First-principles data

ScSeS(100) surface (#4), thickness t = 14.7 Å
functional: DFT-HSE06
remark: doubtful: it includes the strain energy of another functional's geometry
surface energy γ: 0.51 J/m2

InVO₄-V
functional: DFT-PBEsol
cell volume per atom: 11.0 Å³/atom
measured: InVO4 (Cmcm): volume 13.53 Å³/atom (diffraction)

Ti₂Rh(001) surface (#139), thickness t = 4.8 Å
functional: HSEsol
near-Fermi-level density of states (DOS, window half-width ≈ 0.2 eV): 0.997 states/eV per atom

chalcopyrite ZnGeP2 (I-42d), Bi substituting for Ge, 1 in 16
functional: r²SCAN+SOC
remark: doubtful
substitution energy: 2.32 eV

HfTiIr4Zn2 (P4/mmm), neutral Ti-on-Ir antisite, 32-atom cell
functional: WC
near-Fermi-level density of states (DOS, window half-width ≈ 0.4 eV): 0.367 states/eV per atom

KLi₂SbSe₄(100) surface (#121), thickness t = 7.0 Å
functional: PET-OMAD-S (machine-learned potential)
surface energy γ: 0.22 J/m2

Ba₃Ga₂Si₄ (#12)
functional: DFT-HSE06
remark: doubtful: it includes the strain energy of another functional's geometry
formation energy per atom: -0.45 eV atom⁻¹

CaCu4In8 (C2/m), neutral In vacancy (site 2 of 4), 26-atom cell
functional: DFT-r2SCAN
mean radial shift ⟨Δr⟩ of the defect's first neighbours (negative if inward): -0.063 Å
maximum atomic displacement in the host lattice: 0.388 Å

CsCl-type PdIn, Cd incorporated on the Pd sublattice (Cd_Pd), 1 in every 16 substituted
functional: DFT-PBEsol
near-Fermi-level density of states (DOS, window half-width ≈ 0.4 eV): 0.335 states/eV per atom

BaCaCdPAs(100) surface (#36), thickness t = 8.7 Å
functional: DFT-r2SCAN
ionization energy: 3.78 eV

Fe₂Se₂S (#5)
functional: PBEsol+DMFT
largest screened d-shell local moment in the paramagnetic phase: 0.355 μB
largest instantaneous d-shell magnetic moment: 1.675 μB
QP mass enhancement: 1.433

WPt₂, (010)-cut slab, thickness ≈ 8 Å, Au substituted for the outermost Pt
functional: DFT-r2SCAN
vacuum work function: 5.14 eV